Simulation summary

crystal; space group; case; functional; remark; result; observed
delafossite CuGaO2; -; uniaxial [0001] strain of +0.8%; DFT-PBEsol; without LO-TO splitting; ω_max(Γ) 693 1/cm; unstrained CuGaO2 (rhombohedral delafossite, R-3m): highest zone-centre phonon = 729 cm⁻¹ (Raman spectroscopy)
NaCl-type SrO; -; +1.2% biaxial strain parallel to (110); PET-OMAD-S (machine-learned potential); -; "E(ε) − E(0) 2.651 meV/atom; ⟨σ∥⟩ (tension positive) 2.082 GPa"; -
ordered Ti0.4Zr0.6S0.8Se1.2; P3m1; -; r2SCAN+rVV10; -; "C44 11.77 GPa; ν_VRH 0.221"; -
YClBr2; C2/m; +2.25% biaxial strain parallel to (001); HSE06+BSE; -; "EB of the lowest-lying direct exciton 1.315 eV; spectral position of the lowest-energy bright exciton 4.172 eV; refractive index n at 589 nm with electron-hole interaction 1.943"; -
Cs2FCl; R-3m; -; DFT-PBEsol; -; B0 19 GPa; -
K2Ca2BiAs; P4mm; -; r2SCAN+D3(BJ)-ATM; -; electron effective mass 0.23 m_0; -
NaCl-type BaO; -; uniaxial [001] strain of +2.4%; DFT-PBEsol; -; softest optical mode frequency at q = 0 (negative if unstable) -81.75 1/cm; -
Zr3GeO8; P-43m; -; evGW0@r2SCAN; -; calculated energy gap 5.99 eV; -
In3AlTe6; R3; -; hybrid DFT (HSE06); -; calculated energy gap 0.00 eV; -
BaO2; Cmcm; -; DFT-PBEsol; -; softest optical mode frequency at q = 0 (negative if unstable) 91.93 1/cm; -
Na3InP2; Ibam; -; r2SCAN+D3(BJ)-ATM; without LO-TO splitting; ω_max(Γ) 295 1/cm; -
Sc2Se2Te; Immm; -; PET-OMAD-S (machine-learned potential); -; volume per atom 25.7 Å^3/atom; -
TiRhAg; C2/c; -; DFT-PBEsol; -; Debye temperature derived from elastic moduli 286.4 K; -
ordered Cd0.75Zn0.25S0.25Te0.75; P3m1; -; DFT-PBEsol; -; B0 46 GPa; -
NaBiSTe; R3m; -; DFT-PBEsol; -; softest optical mode frequency at q = 0 (negative if unstable) 80.00 1/cm; -
MgCd2S2Te; P3m1; at 3 GPa; DFT (r2SCAN); without LO-TO splitting; ω_max(Γ) 318 1/cm; -
Ti3AuN; Pm-3m; -; DFT (LDA); -; calculated energy gap 0.00 eV; -
ordered Sr0.5Ca0.5F2; I41/amd; -; PET-MAD-S 1.6+D3(BJ) (machine-learned potential); -; formation energy per atom -4.30 eV atom⁻¹; -
HfS2; Pca21; -; PBEsol0; -; softest optical mode frequency at q = 0 (negative if unstable) 74.17 1/cm; -
ordered Sn0.25Ge0.75; R3m; (0001)-plane biaxial strain: +1%, cell clamped out of plane; hybrid DFT (HSE06); -; DOS within ~0.2 eV of EF 0.027 states/eV per atom; -
CaSc2TiO6; R-3; -; MS1; -; electron effective mass 3.51 m_0; -
PbSi3; C2/m; -; DFT (r2SCAN); -; volume per atom 24.3 Å^3/atom; -
C3Ge2Si; Imm2; -; PET-MAD-S 1.6 (machine-learned potential); without LO-TO splitting; ω_max(Γ) 850 1/cm; -
hcp Fe; P63/mmc; -1.5% biaxial strain in the (11-20) plane; DFT (r2SCAN); -; "unit cell dimension a 2.413 angstrom; c-axis lattice parameter 3.787 angstrom; ρ 9.593 g/cm3; mean nearest-neighbor separation 2.353 angstrom; shortest bond length from Fe to its first coordination sphere 2.353 angstrom; maximum first-shell Fe–neighbour separation r_max 2.459 angstrom"; unstrained Fe (α, bcc, Im-3m): density = 7.87 g/cm³ (298 K)